## PtAlO2 (space group R-3m)
r2SCAN meta-GGA results
net moment: 0.00 μB per atom

## Ca2IrK2O6 (space group C2/m, #12)
r2SCAN meta-GGA results
largest atomic moment: 1.21 μB
magnetisation: 0.00 T
lead of parallel spins over the best other order: -15 meV per magnetic atom

## CdNa2S2 (space group P3m1, #156)
r2SCAN meta-GGA results
electronic permittivity by r2SCAN: 4.60

## o-O5P2, no spin
r2SCAN meta-GGA results
volume: 12.7 Å³ per atom
experimental value: O5P2 (Fdd2): volume = 12.45 Å³/atom (diffraction)

## AgHg2InSe4 (space group I-42m, #121)
the study of doping limits (r2SCAN+rVV10, against HSE06's band edges) results
p-type doping limit above the valence-band top: 0.42 eV
n-type doping limit below the conduction-band bottom: -0.56 eV

## LiNd2Si2(211) surface (space group P4/mbm, #127)
r2SCAN meta-GGA results
surface energy: 1.07 J/m²

## N2Ti3 (space group C2/m, #12)
r2SCAN meta-GGA results
bulk modulus: 211 GPa

## AgHg24Se32Zn7 (space group I-42m, #121)
r2SCAN+rVV10 results
density: 7.52 g/cm³
energy above competing phases: 33 meV/atom
cohesive energy: 2.20 eV/atom
states at Fermi level: 0.19 per eV per atom